Computed values

At the DFT (LDA) level, the cubic MgAl(001) surface in Fd-3m (slab thickness = 8.5 Å) (remark: doubtful: it includes the strain energy of another functional's geometry) shows a surface energy of 0.97 J/m2.
According to DFT (r2SCAN), Bi substituting for Mo in TiNb2MoN4 in P-6m2 (1 in 4) has an a of 2.945 angstrom, a length of lattice vector c of 11.46 angstrom, a mean dopant–neighbour distance over the 6 closest atoms of 2.385 angstrom and an atomic volume change ΔΩ/Ω_0 of 3.951 %.
At the PBEsol+D3(BJ) level, the orthorhombic ordered Cd0.5Zn0.5O(100) surface in Pmn21 (slab thickness = 6.8 Å) shows an ionization energy of 5.70 eV.
According to DFT (PBE), the monoclinic Sc2Sb2SeTe5(010) surface in Cm (slab thickness = 8.0 Å) (remark: doubtful: it includes the strain energy of another functional's geometry) has a surface energy of 0.37 J/m2.
Experiment gives RuO2 (P42/mnm) a formation enthalpy of -313.5 kJ/mol (298.15 K, solid-electrolyte emf with measured heat capacities). At the DFT (PBEsol) level, rutile ruthenia shows a formation energy from the elements of -1.11 eV per atom.
At the DFT (PBEsol) level, Cd(Al) in α-lithium aluminium oxide in R-3m (biaxial ε_∥ = +1% in (0001) ({111} in cubic indices), 25% Cd) shows a net spin magnetization integrated over the cell of 0.999 μ_B and a largest local magnetic moment (spin contribution) of 0.148 μ_B.
At the DFT (PBEsol) level, the rhombohedral ZrNbCN(11-20) surface in R3m (slab thickness = 6.4 Å) shows an average nearest-neighbor distance of 2.106 angstrom, a film thickness t from the outermost nuclear positions of 4.777 angstrom and a separation of the closest pair of atoms of 2.033 angstrom.
According to DFT (PBE), monoclinic ordered HgSe0.4Te0.6 in C2 (remark: without LO-TO splitting) has a highest-frequency Γ mode without LO–TO splitting of 151 cm-1.
According to DFT (PBEsol), the monoclinic Pd2Ni3(001) surface in C2/m (slab thickness = 10.9 Å) has an E_vac − E_F of 4.65 eV.
According to rev-vdW-DF2, the rhombohedral ordered Sc0.5Al0.5N(11-20) surface in R-3m (slab thickness = 9.1 Å) (remark: doubtful: it includes the strain energy of another functional's geometry) has a surface energy of 2.91 J/m2.
In experiments on CoSbS (pararammelsbergite type, Pbca), the band gap is 0.5 eV (thermal gap, from data above 600 K, resistivity vs temperature). At the MS2 level, cubic CoSbS (cobalt sulfoantimonide) in P213 shows a calculated largest gap near E_F of 0.938 eV and a calculated E_gap (HOMO-LUMO) of 0.938 eV.
At the PBE+D3(BJ) level, a two-dimensional structure of monoclinic ordered W0.5Mo0.5S2 in Cm (1 ML) shows a cleavage energy of 0.54 J/m2.